First-principles data

Pb<sub>2</sub>ZrTiO<sub>6</sub> (lead zirconium titanium oxide) in Amm2; PBEsol (remark: without LO-TO splitting); highest zone-center phonon: 786 cm⁻¹
Sr-Mn-Re-Bi compound Sr<sub>2</sub>MnReBi<sub>4</sub> in I-4m2; PET-OMat-S (machine-learned potential) (remark: without LO-TO splitting); highest zone-center phonon: 181 cm⁻¹
ordered Ge<sub>1.5</sub>Si<sub>1.5</sub>N<sub>4</sub> in P-6, +2% (0001) biaxial strain, out-of-plane dimension fixed; PBE (remark: without LO-TO splitting); highest zone-center phonon: 911 cm⁻¹
tetragonal zircon BiVO<sub>4</sub> in I4<sub>1</sub>/amd, +2.4% [110] uniaxial strain; PBE (remark: without LO-TO splitting); highest zone-center phonon: 835 cm⁻¹; vs measured: unstrained BiVO4 (I41/amd): highest zone-centre phonon = 858 cm⁻¹ (Raman)
ordered GaTe<sub>0.5</sub>Se<sub>0.5</sub>, atomically thin sheet, uniaxial strain ε<sub>xx</sub> = +2%, x ∥ shortest lattice vector; PBE (remark: without LO-TO splitting); highest zone-center phonon: 275 cm⁻¹
Cs<sub>2</sub>TaNbO<sub>6</sub> (cesium tantalum niobium oxide) in P4/mmm; SevenNet-l3i5 (machine-learned potential) (remark: without LO-TO splitting); highest zone-center phonon: 597 cm⁻¹
B2 TiCo in Pm-3m; PBE (remark: doubtful; without LO-TO splitting); highest zone-center phonon: 218 cm⁻¹
Sb<sub>2</sub>S<sub>3</sub> in R-3m, +2.4% (0001) biaxial strain, out-of-plane dimension fixed; PET-OMat-S+D3(BJ) (machine-learned potential) (remark: without LO-TO splitting); highest zone-center phonon: 266 cm⁻¹
MoRu in P-6m2, at 7.5 GPa; PBEsol (remark: without LO-TO splitting); highest zone-center phonon: 184 cm⁻¹
delafossite CuAlO<sub>2</sub> in R-3m, biaxial ε<sub>∥</sub> = +0.8%, (0001) plane; PBEsol (remark: without LO-TO splitting); highest zone-center phonon: 749 cm⁻¹; vs measured: unstrained CuAlO2 (rhombohedral delafossite, R-3m): highest zone-centre phonon = 767.2 cm⁻¹ (Raman spectroscopy)
MgHg3S2Se2 in Cm; PET-OMAD-S (machine-learned potential) (remark: without LO-TO splitting); highest zone-center phonon: 334 cm⁻¹
Ge3Si in C2/m, +0.8% biaxial strain in the (100) plane; Tersoff (force field) (remark: without LO-TO splitting); highest zone-center phonon: 475 cm⁻¹